Q: What does DFT (PBEsol) give for CSi<sub>3</sub> [#156] (under uniaxial strain of -0.5% in the [0001] direction)?
A: The DOS near E<sub>F</sub> (about ±0.2 eV) is 0.246 states/eV per atom, the mean magnitude of the group velocity on the Fermi surface is 5.506 10⁵ m/s, the strain energy is 0.137 meV per atom and the σ (uniaxial, tension positive) is -1.244 GPa.

Task: estimate the DFT (PBEsol) result for CuPt-type InGaP<sub>2</sub> (at p = 3 GPa).
Answer: theoretical minimum direct energy gap 0.831 eV
Experiment gives InGaP2 (CuPt-ordered, R3m) at ambient pressure a band gap of 1.8 eV (298 K, spontaneously ordered sample, approximate value).

Q: What does DFT (PBE) give for rock salt indium(III) phosphide?
A: The volume per atom is 21.2 Å³ per atom.
Measurements on InP (F-43m) find a volume of 25.27 Å³/atom (diffraction).

Q: What does TPSS give for La<sub>2</sub>FeAlO<sub>6</sub> [#123] (remark: doubtful)?
A: The maximum site-projected spin moment is 2.108 Bohr magnetons.

Q: What does DFT (r2SCAN) give for CoNi<sub>3</sub>Al<sub>8</sub> [#123]?
A: The DOS near E<sub>F</sub> (about ±0.4 eV) is 0.470 states/eV per atom.

Task: estimate the DFT (LDA) result for AlBNAs [#187].
Answer: harmonic average of the effective mass of holes over crystal directions 0.211 m_0, Hill shear modulus 45.67 GPa, VRH Young's modulus 115.3 GPa, elastic stiffness c11 411.4 GPa and elastic stiffness c12 152.8 GPa

Q: What does DFT (PBEsol) give for Nb<sub>2</sub>WCrN<sub>4</sub> [#42]?
A: The volume per atom is 9.9 Å³ per atom.

Q: What does DFT (PBEsol) give for BaFe<sub>2</sub>TiO<sub>6</sub> [#146] (remark: doubtful)?
A: The conduction-band effective mass is 5.10 m_0.